Simulation summary

Ti2MoCu6 [No. 191] by MS2 => average volume per atom 12.8 Å^3/atom
Pb2SnSe2Te [P-3m1], +3% biaxial strain in the (10-10) plane by HISS => average volume per atom 31.1 Å^3/atom
PtNi2Al3 [No. 123] by HSEsol => average volume per atom 12.4 Å^3/atom
Ta2MoSi [No. 40] by r²SCAN => average volume per atom 15.8 Å^3/atom
TaAu3 [No. 187] by SCAN => average volume per atom 17.2 Å^3/atom
SrNiSnGe2 [No. 107] by BLYP => average volume per atom 23.2 Å^3/atom
InGa5PAs5 [No. 156] by PET-MAD-S 1.6 (machine-learned potential) => average volume per atom 23.3 Å^3/atom
TiIrCu2 [No. 129] by GGA-PBEsol => average volume per atom 13.2 Å^3/atom
FeCu2Pt [No. 123] by GGA-PBEsol => average volume per atom 12.5 Å^3/atom
2H delafossite silver aluminium oxide, uniaxial strain ∥ [0001]: +3% by PBEsol+D3(BJ) => average volume per atom 10.9 Å^3/atom; vs measured: unstrained AgAlO2 (P63/mmc): volume 11.09 Å³/atom (diffraction)
CdZn2S2Te [No. 156] by LDA => average volume per atom 23.4 Å^3/atom
Al3PAs2 [No. 156], at p = 1.5 GPa by PET-OMAD-S (machine-learned potential) => average volume per atom 21.6 Å^3/atom
MgYScHfO6 [No. 146] by r²SCAN0 => average volume per atom 12.0 Å^3/atom
Rb2N3I [No. 127] by GGA-PBEsol => average volume per atom 25.7 Å^3/atom
BeAl2Te2Se2 [No. 1] by r²SCAN => average volume per atom 25.8 Å^3/atom
ordered Mg0.75Hg0.25Te [No. 215], at p = 6 GPa by r²SCAN => average volume per atom 30.3 Å^3/atom
NbSbP2O10 [No. 99], biaxially strained by -0.8% in the (001) plane by PET-MAD-S 1.6 (machine-learned potential) => average volume per atom 11.5 Å^3/atom
YScSeS [No. 8] by r²SCAN+rVV10 => average volume per atom 20.7 Å^3/atom
Li2MgHgAs2 [No. 115] by GGA-PBEsol => average volume per atom 20.0 Å^3/atom
La3Y2LuSb3Bi3 [No. 8] by r²SCAN => average volume per atom 33.0 Å^3/atom
orthorhombic germanium(II) selenide, biaxially strained by -1.5% in the (001) plane by rVV10 => average volume per atom 24.7 Å^3/atom; vs measured: unstrained GeSe (Pnma): volume 22.91 Å³/atom (diffraction)
V4Au2CN [No. 164] by LDA => average volume per atom 11.7 Å^3/atom
Y3PdMg2 [P4/mmm] by PET-OMat-S (machine-learned potential) => average volume per atom 25.3 Å^3/atom
pyrite-type GeN2 by SevenNet-l3i5 (machine-learned potential) => average volume per atom 9.0 Å^3/atom
calcium dicarbide-III [No. 12] by r²SCAN+D3(BJ)-ATM => average volume per atom 16.0 Å^3/atom; vs measured: CaC2 (P-1): volume 16.32 Å³/atom (diffraction)
Hg4SSeTe2 [No. 156] by HSE => average volume per atom 31.5 Å^3/atom
vanadium metal (V) [No. 229] by PET-OMAD-S (machine-learned potential) => average volume per atom 12.9 Å^3/atom; vs measured: volume 13.86 Å³/atom (diffraction)
CsKNaSb [P-3m1] by r²SCAN => average volume per atom 41.8 Å^3/atom
Cs2Na2HgAs2 [No. 166] by LAK => average volume per atom 39.4 Å^3/atom
ordered Sr0.5Ca0.5S [No. 166] by GGA-PBEsol => average volume per atom 24.4 Å^3/atom
Sn7C [No. 215] by MS0 => average volume per atom 29.5 Å^3/atom
MgBeZn2O4 [I-42m] by SevenNet-l3i5 (machine-learned potential) => average volume per atom 10.8 Å^3/atom